Calculated properties

Within PET-MAD-S 1.6 (machine-learned potential), SrPdCu4 (P-6m2, hexagonal) (+0.75% biaxial strain in the (0001) plane) is found to have an energy relative to the unstrained cell of 0.723 meV/atom and a mean in-plane stress, positive in tension of 0.921 GPa.

Within HSE03, LiFeI4 (P2/m) (spins alternating (010) planes) is found to have a calculated band gap of 1.17 eV.

LaCrB4 (Cmmm, orthorhombic) was studied in PET-OMat-S (machine-learned potential), where its shear modulus (Hill average) equals 152.4 GPa, its Young's modulus (Hill average) equals 354.7 GPa, its Poisson's ratio (Hill average) equals 0.164, its longitudinal speed of sound in a polycrystal equals 7.963 km/s, its transverse speed of sound in a polycrystal equals 5.048 km/s and its elastic Debye temperature equals 747.0 K.

H4MnAs3NS6 (R3, rhombohedral) (+2.25% biaxial strain in the (0001) plane) was studied in r2SCAN meta-GGA (remark: doubtful), where its hole mass (harmonic mean over directions) equals 2.256 m_e.

Within PET-OMAD-S (machine-learned potential), InGa2BP4 (Imm2, orthorhombic) is found to have a formation energy of -0.15 eV per atom.

Ge2Si3 (Imma, orthorhombic) was studied in r2SCAN meta-GGA, where its longest distance from Si to its first shell of neighbours equals 2.400 Å.

MgTa2B6 (P6/mmm, hexagonal) was studied in r2SCAN meta-GGA, where its density of states within about 0.2 eV of the Fermi level equals 0.138 states/eV per atom, its shear modulus (Hill average) equals 244.0 GPa, its Young's modulus (Hill average) equals 560.4 GPa, its elastic constant C11 equals 636.7 GPa, its elastic constant C12 equals 84.50 GPa and its elastic constant C13 equals 120.1 GPa.

BaZrN2 (P4/nmm, tetragonal) (-1.5% uniaxial strain along [001]) was studied in HSE06 hybrid DFT, where its lattice constant a equals 4.166 Å, its lattice constant c equals 8.278 Å, its density equals 5.930 g/cm³, its mean distance to the nearest neighbour equals 2.214 Å, its shortest distance from N to its first shell of neighbours equals 1.975 Å and its longest distance from N to its first shell of neighbours equals 2.206 Å. Experiment gives unstrained BaZrN2 (P4/nmm) a = 4.161, c = 8.392 Å (powder, diffraction).

Within r2SCAN meta-GGA, MgMn2O3 (C2/m, monoclinic) is found to have a density of 4.835 g/cm³, a mean distance to the nearest neighbour of 2.146 Å, a lattice constant a of 5.349 Å, a lattice constant b of 9.263 Å, a lattice constant c of 5.357 Å and a β of the conventional cell of 109.5 °.

Within MACE-MPA-0 (machine-learned potential), GdOH (R-3m, rhombohedral) is found to have a shear modulus (Hill average) of 56.23 GPa, a Young's modulus (Hill average) of 144.3 GPa, an elastic constant C11 of 183.7 GPa, an elastic constant C12 of 76.70 GPa, an elastic constant C13 of 71.09 GPa and an elastic constant C33 of 191.1 GPa.

Within r2SCAN meta-GGA, CoGe2 (Cmce) (+1.5% biaxial strain in the (100) plane) is found to have a longest distance from Co to its first shell of neighbours of 2.506 Å and a strain normal to the (100) plane of -1.072 %.

Pt7Ni (Fm-3m, cubic) (no spin) was studied in DFT (PBEsol), where its volume equals 14.5 Å³ per atom.

Li2O8IBr (I-4m2, tetragonal) was studied in r2SCAN meta-GGA, where its volume equals 13.4 Å³ per atom.

Within rev-vdW-DF2, MgIn2Se4 (I-4) is found to have a formation energy of -0.73 eV per atom.

Within MACE-MPA-0 (machine-learned potential), Zr4N (Cmce, orthorhombic) is found to have a formation energy of -0.75 eV per atom.

Within DFT (PBEsol), NaLiInGaS4 (P1) is found to have a formation energy of -0.86 eV per atom.